Formula & Symmetry & System & Functional & Remark & Result & observed \\
\hline
HfTaCSb & P6₃mc & - & DFT-PBEsol & without LO-TO splitting & highest zone-center phonon 607 cm⁻¹ & - \\
CaCuIn₂ & Cmcm & - & hybrid DFT (HSE06) & - & theoretical band gap 0.00 eV & - \\
Ca₅Mg & P4/mmm & - & DFT-PBEsol & - & elastic constant C33 21.15 GPa; elastic constant C44 16.51 GPa; Drude plasma energy (mean over directions) 3.691 eV; Drude plasma energy (in the basal plane) 3.751 eV; Drude plasma energy (along c) 3.567 eV; resistivity times mean free path, ρλ (mean over directions) 15.58 10⁻¹⁶ Ω m² & - \\
ordered Hf₀.₅Zr₀.₅B₂ & Pmmm & m/n superlattice, m = 1, n = 1 & DFT-PBEsol & - & formation energy -1.08 eV per atom & - \\
Al₅N₂Sb₂P & Cm & - & DFT (r2SCAN) & - & formation energy -0.52 eV per atom & - \\
Y2LuGaO & P4/mmm & at 15 GPa & DFT-PBEsol & - & density of states within about 0.2 eV of the Fermi level 0.425 states/eV per atom & - \\
B33 ZrPd & - & - & hybrid DFT (HSE06) & - & theoretical band gap 0.00 eV & - \\
CaMgPd₂Ga₂ & P3̄m1 & - & DFT-PBEsol & - & theoretical band gap 0.00 eV & - \\
BaSr2Mg2O5 & C2/m & - & hybrid DFT (HSE06) & - & theoretical smallest direct gap 4.776 eV; hole mass (harmonic mean over directions) 0.984 m_e & - \\
kesterite Cu₂ZnSnS₄ & - & +3.6% equibiaxial strain in (001) & DFT (r2SCAN) & without LO-TO splitting & highest zone-center phonon 328 cm⁻¹ & unstrained Cu2ZnSnS4 (I-4): highest zone-centre phonon 352 cm⁻¹ (single crystal, polarised Raman scattering) \\
YScIn₂N₄ & P4mm & - & SevenNet-l3i5+D3(BJ) (machine-learned potential) & - & lowest optical phonon at the zone centre (negative if imaginary) 104.0 cm⁻¹ & - \\
ZrPtAl & P6̄2m & - & DFT-PBEsol & - & formation energy -1.06 eV per atom & - \\